{"formula": "N6Nb4TiZr", "sg": "C2, monoclinic", "case": "at p = 6 GPa", "xc": "r2SCAN", "calculated band gap [eV]": 0.00}
{"formula": "NbO5Ta", "sg": "P21/m, monoclinic", "case": "-3.6% [010] uniaxial strain, lateral dimensions fixed", "xc": "PET-OMat-S (machine-learned potential)", "energy relative to the unstrained cell [meV/atom]": 19.61, "uniaxial stress, positive in tension [GPa]": -12.41}
{"formula": "MoSe3TeTi", "sg": "P3m1, trigonal", "case": "using the WMoSe3Te cell parameters", "xc": "r²SCAN+rVV10", "density of states within about 0.2 eV of the Fermi level [states/eV per atom]": 0.343}
{"formula": "InNi6Y12", "sg": "Im-3, cubic", "xc": "PBE", "net moment [μB/atom]": 0.00}
{"formula": "Cs2F6Ti", "sg": "P-3m1, trigonal", "case": "using the Tl2TiF6 cell parameters", "xc": "PBE", "mean distance to the nearest neighbour [Å]": 2.145, "mean distance from the Cs site to its 12 nearest neighbours [Å]": 3.105}
{"formula": "BiNiO5Pb", "sg": "C2/m, monoclinic", "xc": "PBE+U", "volume [Å³/atom]": 14.1}
{"formula": "CGeSi2", "sg": "P-4m2, tetragonal", "case": "(001) plane strained biaxially by +2%", "xc": "r2SCAN", "density of states within about 0.2 eV of the Fermi level [states/eV per atom]": 0.069, "energy relative to the unstrained cell [meV/atom]": 8.362, "mean in-plane stress, positive in tension [GPa]": 4.479}
{"formula": "vacancy-ordered double perovskite Cl6Cs2Te", "xc": "revPBE", "calculated band gap [eV]": 2.69, "expt.": "optical gap 2.51 eV (powder, optical absorption edge)"}
{"formula": "OSb2SeTe", "sg": "R3m, rhombohedral", "xc": "PBE+D3(BJ)", "energy of formation [eV/atom]": -0.39}
{"formula": "Ge5SiN8", "sg": "Pm", "case": "-1.2% biaxial strain in the (001) plane", "xc": "PBEsol", "volume [Å³/atom]": 11.9}
{"formula": "coesite (O2Si)", "xc": "non-SCC DFTB (tight binding)", "remark": "without LO-TO splitting", "top optical phonon [cm-1]": 1254, "expt.": "O2Si (rutile (stishovite), P42/mnm): highest zone-centre phonon 967 cm⁻¹ (Raman scattering)"}
{"formula": "C4PbSi3", "sg": "Amm2, orthorhombic", "xc": "GFN1-xTB (tight binding)", "mean electron mass [m_e]": 0.38}
{"formula": "rutile O2Sn", "case": "-3% uniaxial strain parallel to [001]", "xc": "GLLB-SC", "calculated smallest direct gap [eV]": 3.260, "expt.": "unstrained O2Sn (rutile, P42/mnm): band gap 3.54 eV (298 K, direct)"}
{"formula": "B4N3P", "sg": "Cm, monoclinic", "case": "[010], [100] shear strain component = +1.2%", "xc": "r2SCAN", "calculated smallest direct gap [eV]": 2.329}
{"formula": "HfO4Zr", "sg": "Pmc21, orthorhombic", "xc": "RPBE", "calculated band gap [eV]": 4.12}
{"formula": "Au3Bi2Cu3", "sg": "Amm2, orthorhombic", "xc": "LDA", "density of states within about 0.2 eV of the Fermi level [states/eV per atom]": 0.356}
{"formula": "CdMgO3Zn", "sg": "Cm, monoclinic", "case": "+3% [001] uniaxial strain, lateral dimensions fixed", "xc": "PBEsol", "energy relative to the unstrained cell [meV/atom]": 4.766, "uniaxial stress, positive in tension [GPa]": 4.123}
{"formula": "B1 ClLi", "case": "under biaxial strain of +4.5% in the (110) plane, other dimensions fixed", "xc": "PBEsol", "mean electron mass [m_e]": 0.46}
{"formula": "Al3InMg2O8", "sg": "R-3m, rhombohedral", "case": "(10-10) plane strained biaxially by -3%", "xc": "SevenNet-l3i5 (machine-learned potential)", "energy relative to the unstrained cell [meV/atom]": 20.29, "mean in-plane stress, positive in tension [GPa]": -10.44}
{"formula": "AgCuO", "sg": "Cmme, orthorhombic", "case": "at p = 10 GPa", "xc": "PBEsol", "longest distance from O to its first shell of neighbours [Å]": 1.817, "change in volume [%]": -15.42}
{"formula": "cubic double perovskite Ba2BiO6Ta", "case": "(110) plane strained biaxially by -0.5%", "xc": "PBE", "calculated smallest direct gap [eV]": 2.613, "expt.": "Ba2BiO6Ta (R-3): band gap 3.2 eV (film, 40 nm, optical absorption)"}
{"formula": "CoNi4Si10", "sg": "R-3m, rhombohedral", "xc": "PET-OMat-S (machine-learned potential)", "elastic constant C44 [GPa]": 40.79, "Poisson's ratio (Hill average)": 0.360, "longitudinal speed of sound in a polycrystal [km/s]": 6.501, "transverse speed of sound in a polycrystal [km/s]": 3.040, "elastic Debye temperature [K]": 431.6}
{"formula": "GeSe", "case": "two-dimensional (2D) nanosheet", "xc": "PBE", "ionization energy [eV]": 4.52}
{"formula": "Sc2MgSnO6", "sg": "P-6m2", "xc": "MACE-MPA-0+D3(BJ) (machine-learned potential)", "remark": "without LO-TO splitting", "top optical phonon [cm-1]": 670}